- triclinic Zn4ZrSnSiGeN8 [P1, #1]: r²SCAN cell volume per atom 12.2 A^3/atom
- trigonal ordered YGa2Sc0.5Al0.5N4 [P3m1, #156]: PET-MAD-S 1.6 (machine-learned potential) cell volume per atom 13.2 A^3/atom
- WMo3 [Immm]: GGA-PBEsol cell volume per atom 15.4 A^3/atom
- full-Heusler TiCo2Sn: CHGNet 0.3.0 (machine-learned potential) cell volume per atom 14.1 A^3/atom [experimental value: volume 13.91 Å³/atom (diffraction)]
- rhombohedral LiSbO3 [R-3, #148]: GGA-PBEsol cell volume per atom 11.4 A^3/atom [experimental value: LiSbO3 (Pnna): volume 10.78 Å³/atom (diffraction)]
- orthorhombic Sn3S2Se [Fmmm, #69]: r2SCAN+rVV10 cell volume per atom 25.0 A^3/atom
- cubic AlN [F-43m, #216]: GGA-PBE cell volume per atom 10.7 A^3/atom [experimental value: AlN (P63mc): volume 10.43 Å³/atom (diffraction)]
- orthorhombic ordered Hf2ZrAl0.25Ga0.75 [Fmm2, #42]: r²SCAN cell volume per atom 20.6 A^3/atom
- zinc-blende AlP: CHGNet 0.3.0 (machine-learned potential) cell volume per atom 20.9 A^3/atom
- Si2SnGe [P-4m2]: GGA-PBE cell volume per atom 24.9 A^3/atom
- rhombohedral YTaMo3W [R3m, #160]: MACE-MPA-0 (machine-learned potential) cell volume per atom 18.4 A^3/atom
- monoclinic InGaS3 [Cm, #8]: PET-OMat-S (machine-learned potential) cell volume per atom 25.3 A^3/atom
- TiGeO4 [P21/c]: MACE-MPA-0+D3(BJ) (machine-learned potential) cell volume per atom 10.0 A^3/atom
- cubic ordered Al0.25Ga0.75Sb [P-43m, #215]: GGA-PBE cell volume per atom 29.9 A^3/atom
- rhombohedral FePt [R-3m, #166]: MEAM (force field) cell volume per atom 13.5 A^3/atom [experimental value: FePt (P4/mmm): volume 13.70 Å³/atom (diffraction)]
- orthorhombic Zr2VW3Si3 [Amm2, #38]: GGA-PBEsol cell volume per atom 15.6 A^3/atom
- Fe2SbAsS2 [P-1]: PET-OMat-S (machine-learned potential) cell volume per atom 15.6 A^3/atom
- TaNbW2Te8 [Pm]: PET-OMat-S (machine-learned potential) (remark: doubtful: it relaxed to a cell whose proportions differ from the given one's by over 8%) cell volume per atom 27.5 A^3/atom
- monoclinic Zr3Si2GeN8 [C2, #5]: GGA-PBE cell volume per atom 12.4 A^3/atom
- cubic Ag3Zn [Pm-3m, #221]: PET-MAD-S 1.6 (machine-learned potential) cell volume per atom 16.5 A^3/atom
- cubic YN [Fm-3m, #225]: SevenNet-0 (machine-learned potential) cell volume per atom 14.9 A^3/atom [experimental value: volume 14.50 Å³/atom (diffraction)]
- Al2In2GaP3As2 [Pm]: GGA-PBEsol cell volume per atom 23.2 A^3/atom
- monoclinic PbSi5Ge6 [Cm, #8]: GGA-PBEsol cell volume per atom 22.6 A^3/atom
- Heusler MnRh2Sn [Fm-3m, #225]: GGA-PBEsol cell volume per atom 15.0 A^3/atom [experimental value: volume 15.27 Å³/atom (diffraction)]